- CdMnS2 (space group Cm), -2.4% uniaxial strain along [010], other dimensions held: DFT (PBEsol) maximum atom-resolved spin moment 4.046 Bohr magnetons, energy relative to the unstrained structure 3.614 meV/atom, uniaxial stress σ (positive in tension) -2.056 GPa
- Cu₂MnTlF₇ (space group C2/c): r2SCAN meta-GGA maximum atom-resolved spin moment 4.500 Bohr magnetons
- Fe₅Co₄Ni (space group R3̄m), +2.25% biaxial strain parallel to (0001): rSCAN maximum atom-resolved spin moment 3.033 Bohr magnetons
- chromium thiophosphate (space group C2/m), spins antiparallel between neighbouring (110) planes: optB88-vdW maximum atom-resolved spin moment 2.852 Bohr magnetons, total energy with respect to the ferromagnetically initialized calculation 10.72 meV per Cr atom [expt.: CrPS4 (C2/m): ordered moment 2.8 μB (for Cr, give or take 0.1, at 3 K, by neutron diffraction, on a powder)]
- V₂AlO₄ (space group I4₁/amd), -0.5% biaxial strain parallel to (001): DFT (PBE) maximum atom-resolved spin moment 1.626 Bohr magnetons, energy relative to the unstrained structure 0.552 meV/atom, average in-plane normal stress (+ tensile, − compressive) -1.764 GPa
- La₂MnPtO₆ (space group P2₁/c): PBE+U maximum atom-resolved spin moment 4.510 Bohr magnetons
- La4AgMnO8 (space group Cmmm): r2SCAN meta-GGA maximum atom-resolved spin moment 3.690 Bohr magnetons
- cubic perovskite rubidium manganese trifluoride, +2.4% biaxial strain parallel to (001): DFT-LDA maximum atom-resolved spin moment 4.776 Bohr magnetons
- Li2MnV3O8 (space group R3m), at 4 GPa: mBJ maximum atom-resolved spin moment 4.194 Bohr magnetons
- Y₃MnRh₅ (space group R3̄): DFT (PBE) maximum atom-resolved spin moment 3.740 Bohr magnetons
- CdI2-type manganese iodide, at 4 GPa: HSE06 hybrid DFT (remark: not the ground state) maximum atom-resolved spin moment 4.489 Bohr magnetons [expt.: MnI2 (trigonal, P-3m1) at ambient pressure: ordered moment 4.6 μB (for Mn, 1.3 K)]
- TiHf2NbO8 (space group Pmmm), +1.2% biaxial strain in the (100) plane: SCAN maximum atom-resolved spin moment 0.391 Bohr magnetons